SnMoSTe3 in P3m1 by PBE → calculated energy band gap 0.00 eV
N3 Ta2 Zr1 in C2/m by r2SCAN → calculated energy band gap 0.00 eV
Co1 Ge4 Ni3 in R3 by MS2 → calculated energy band gap 0.00 eV
1T-SnSSe, +0.5% biaxial strain in the (0001) plane by PW91 → calculated energy band gap 0.69 eV; vs measured: SnSSe (alloy, P-3m1): band gap 1.59 eV (nanostructure, diffuse reflectance)
Br1 Hg1 in I4/mmm, +1.6% uniaxial strain along [100], other dimensions held by HSE06@PBE → calculated energy band gap 2.79 eV
Sn1 Zr3 in Fm-3m, +4.5% uniaxial strain along [111], other dimensions held by PBE+SOC → calculated energy band gap 0.00 eV; vs measured: unstrained Sn1 Zr3 (A15, Pm-3n): band gap 0 eV (a metal, no gap)
Al2 Ga1 In2 P5 in Cm by HSE06@PBE → calculated energy band gap 2.24 eV
Ga1 In1 P1 Sb1 in P3m1, -1% biaxial strain in the (0001) plane by PBEsol → calculated energy band gap 0.00 eV